Calculated properties

At the r²SCAN level, Co1 Mo1 Ti2 (space group P4/mmm, tetragonal) shows a largest sphere-integrated spin magnetisation of 1.25 μ_B.

According to r²SCAN, Fe1 K1 S2 (space group C2/c, monoclinic) has a largest sphere-integrated spin magnetisation of 3.24 μ_B. In experiments on it, the ordered moment is 2.43 μB (for Fe, moment 13 deg from chain axis).

At the r2SCAN+U level, Li2 Mn1 O8 Ra1 V2 (space group P-3, trigonal) shows a largest sphere-integrated spin magnetisation of 4.24 μ_B.

According to r2SCAN+U, K<sub>2</sub>CuCr<sub>2</sub>O<sub>8</sub>·2H<sub>2</sub>O (space group P-1, triclinic) has a largest sphere-integrated spin magnetisation of 0.75 μ_B.

According to r²SCAN, AuSiF6 (space group P-1) has a largest sphere-integrated spin magnetisation of 0.62 μ_B.

According to r2SCAN+U+rVV10, Cl7 Mn2 Tl2 (space group C2/m, monoclinic) has a largest sphere-integrated spin magnetisation of 4.09 μ_B.

At the r²SCAN level, Al9 Ti2 Y3 (space group Immm, orthorhombic) shows a largest sphere-integrated spin magnetisation of 0.73 μ_B.

At the r2SCAN+U level, La4FeO8 (space group Cmmm) shows a largest sphere-integrated spin magnetisation of 3.11 μ_B.

According to r²SCAN, Cr6 Mn2 V1 (space group C2/m, monoclinic) has a largest sphere-integrated spin magnetisation of 3.05 μ_B.

According to r2SCAN+U, F5 Fe4 O3 (space group Pc, monoclinic) has a largest sphere-integrated spin magnetisation of 3.88 μ_B, an average spin splitting within 1 eV below the valence band maximum of 0.009 eV, an average spin splitting within 1 eV above the conduction band minimum of 0.009 eV and a ΔE (lowest non-altermagnetic order minus lowest altermagnetic order) of 12 meV per magnetic atom.

At the r²SCAN level, Mn1 Mo7 (space group R-3m, rhombohedral) shows a largest sphere-integrated spin magnetisation of 3.37 μ_B.

According to r²SCAN, In1 N1 Sc2 V1 (space group P4/mmm, tetragonal) has a largest sphere-integrated spin magnetisation of 1.71 μ_B.

According to r²SCAN, RuO2 (space group P42/mnm) has a largest sphere-integrated spin magnetisation of 0.75 μ_B, an average spin splitting within 1 eV below the valence band maximum of 0.141 eV, an average spin splitting within 1 eV above the conduction band minimum of 0.13 eV and a ΔE (lowest non-altermagnetic order minus lowest altermagnetic order) of 22 meV per magnetic atom.

According to r²SCAN, Al2 Fe1 Ga1 La1 (space group P4/mmm, tetragonal) has a largest sphere-integrated spin magnetisation of 1.33 μ_B.

According to r²SCAN, Gd4 S12 Si3 (space group R3c, rhombohedral) has a largest sphere-integrated spin magnetisation of 6.98 μ_B, an average spin splitting within 1 eV below the valence band maximum of 0.007 eV and an average spin splitting within 1 eV above the conduction band minimum of 0.004 eV.

According to r2SCAN+U, Cs1 Np1 O5 Sr2 (space group Immm, orthorhombic) has a largest sphere-integrated spin magnetisation of 1.83 μ_B.

According to r²SCAN, Al1 Co1 Ni1 Zn1 (space group P4mm, tetragonal) has a largest sphere-integrated spin magnetisation of 0.97 μ_B.

At the r2SCAN+U+rVV10 level, Cl6 Mn1 Pd1 Rb1 (space group Cm, monoclinic) shows a largest sphere-integrated spin magnetisation of 4.34 μ_B.

At the r²SCAN level, CeRhAl4Si2 (space group P4/mmm) shows a largest sphere-integrated spin magnetisation of 0.92 μ_B. As measured, CeRhAl4Si2 (P4/mmm) has an ordered moment of 1.14 μB (tetragonal KCu4S3 type, for Ce, 3.2 K, neutron powder diffraction).

At the r2SCAN+U level, Cr1 O5 Sn2 (space group P-1, triclinic) shows a largest sphere-integrated spin magnetisation of 3.12 μ_B and a ΔE (lowest non-altermagnetic order minus lowest altermagnetic order) of -2.0 meV per magnetic atom.

At the r²SCAN level, Na2CaPaS4 (space group P2/m) shows a largest sphere-integrated spin magnetisation of 0.92 μ_B.

At the r²SCAN level, Ni1 Pd1 Ti2 (space group Pm, monoclinic) shows a largest sphere-integrated spin magnetisation of 0.34 μ_B.

According to r²SCAN, Cl4 Gd1 La3 O4 (space group Pmm2, orthorhombic) has a largest sphere-integrated spin magnetisation of 6.86 μ_B.

At the r²SCAN level, MoFeAl (space group I4mm) shows a largest sphere-integrated spin magnetisation of 1.85 μ_B.

According to r²SCAN, Au1 Ni2 Ti3 (space group P-3m1, trigonal) has a largest sphere-integrated spin magnetisation of 0.97 μ_B.

At the r²SCAN level, hexagonal PuAl<sub>3</sub> shows a largest sphere-integrated spin magnetisation of 4.94 μ_B and a ΔE (lowest non-altermagnetic order minus lowest altermagnetic order) of -103 meV per magnetic atom.

According to r²SCAN, I1 In1 Ni1 O6 (space group P4<sub>2</sub>nm, tetragonal) has a largest sphere-integrated spin magnetisation of 1.65 μ_B and a ΔE (lowest non-altermagnetic order minus lowest altermagnetic order) of -15 meV per magnetic atom.

At the r²SCAN level, Ag1 F4 Pb1 (space group I4/mcm, tetragonal) shows a largest sphere-integrated spin magnetisation of 0.56 μ_B and a ΔE (lowest non-altermagnetic order minus lowest altermagnetic order) of -5.2 meV per magnetic atom.

At the r2SCAN+U level, F6 Ni1 Zr1 (space group R-3, rhombohedral) shows a largest sphere-integrated spin magnetisation of 1.77 μ_B.

At the r²SCAN level, In1 Mn8 Nb3 (space group Cm, monoclinic) shows a largest sphere-integrated spin magnetisation of 3.18 μ_B.

According to r²SCAN, Mn1 Sc2 Se4 (space group C2/m, monoclinic) has a largest sphere-integrated spin magnetisation of 4.37 μ_B. In experiments on Mn1 Sc2 Se4 (Fd-3m), the ordered moment is 3.57 μB (for Mn, 1.25 K, neutron powder diffraction).

At the r²SCAN level, MnIrPd6 (space group Fm-3m) shows a largest sphere-integrated spin magnetisation of 4.27 μ_B.